alpha-GeTe in R3m by DFT-PBE -> calculated electronic band gap 0.57 eV; vs lab value: band gap = 0.6 eV (distorted rock salt)
tetragonal Cu2MoRu in P4/mmm by DFT (LDA) -> calculated electronic band gap 0.00 eV
trigonal AlBNP in P3m1, ε_[11-20] = +1%, uniaxial by GW (G0W0@PBE) -> calculated electronic band gap 2.11 eV
tetragonal AlHfN4Zr2 in I-4m2 by DFT-PBEsol -> calculated electronic band gap 0.00 eV
wurtzite SZn, at 10 GPa by HSE06@PBE -> calculated electronic band gap 4.00 eV; vs lab value: SZn (2H, P63mc) at ambient pressure: band gap = 3.91 eV (2 K, gap at Gamma)
rhombohedral NaSbTe2 in R-3m, at the lattice parameters of AgSbTe2 by DFT (LDA) -> calculated electronic band gap 0.65 eV; vs lab value: unstrained NaSbTe2 (alloy, Fm-3m): band gap = 0.47 eV
zinc-blende BP in F-43m, at 3 GPa by DFT-HSE06 -> calculated electronic band gap 1.98 eV; vs lab value: BP (zincblende, F-43m) at ambient pressure: band gap = 2.1 eV (300 K)
tetragonal NbRu2 in I4/mmm by DFT-PBEsol -> calculated electronic band gap 0.00 eV
trigonal C2HfSi in P3m1, ε_biax = +0.8% in the (0001) plane by HSE06@PBE -> calculated electronic band gap 2.10 eV
tetragonal CdSe2Sn in P-4m2, at the lattice parameters of CdZnSe2 by DFT-r2SCAN -> calculated electronic band gap 0.00 eV
rock-salt ILi, ε_biax = +1.5% in the (001) plane by GW (G0W0@PBE) -> calculated electronic band gap 5.87 eV; vs lab value: unstrained ILi (Fm-3m): band gap = 6.0 eV
C15 HfZn2 in Fd-3m, ε_biax = +1.6% in the (001) plane by revPBE -> calculated electronic band gap 0.00 eV; vs lab value: unstrained HfZn2 (cubic Laves, MgCu2 type, Fd-3m): band gap = 0 eV (a metal, no gap)
AlN, at 8 GPa by DFT-HSE06 -> calculated electronic band gap 5.90 eV; vs lab value: AlN (hexagonal, P63mc) at ambient pressure: band gap = 6.28 eV (0 K)
NiAs-type NiSb, at 15 GPa by WC -> calculated electronic band gap 0.00 eV
zinc-blende CdS in F-43m by DFT-HSE06 -> calculated electronic band gap 2.19 eV; vs lab value: band gap = 2.53 eV (zincblende, 0 K, direct)
stishovite (O2Si), ε_[110] = +1%, uniaxial by DFT-PBE -> calculated electronic band gap 5.30 eV; vs lab value: unstrained O2Si (P42/mnm): optical gap = 8.75 eV (single crystal, 290 K, optical absorption threshold)
cubic Mg2Si, ε_[111] = +1%, uniaxial by PW91 -> calculated electronic band gap 0.15 eV; vs lab value: unstrained Mg2Si (antifluorite, Fm-3m): band gap = 0.77 eV (0 K, indirect)
rock-salt MgS in Fm-3m, -1.5% uniaxial strain along [110] by GW (G0W0@PBEsol) -> calculated electronic band gap 4.10 eV
trigonal Al2PSb in P3m1, -4.5% biaxial (0001) strain at constant perpendicular cell length by DFT-HSE06 -> calculated electronic band gap 0.62 eV
tetragonal BiKMg in P4/nmm by DFT-PBEsol -> calculated electronic band gap 0.46 eV; vs lab value: band gap = 0.02 eV (single crystal, 5.2 K, scanning tunnelling spectroscopy)
cubic FK in Fm-3m, at 5 GPa by GW (G0W0@PBE) -> calculated electronic band gap 10.49 eV; vs lab value: FK (rocksalt, Fm-3m) at ambient pressure: band gap = 10.7 eV
graphite (C) in P6_3/mmc, +1.5% biaxial (0001) strain at constant perpendicular cell length by r²SCAN+rVV10 -> calculated electronic band gap 0.00 eV; vs lab value: unstrained C (graphite, P63/mmc): band gap = 0.0 eV (0 K)
B2AlSb3 in I-4m2 by DFT-PBE -> calculated electronic band gap 0.32 eV
trigonal Al2AsP in P3m1, ε_biax = -2.4% in the (11-20) plane by DFT-r2SCAN -> calculated electronic band gap 1.59 eV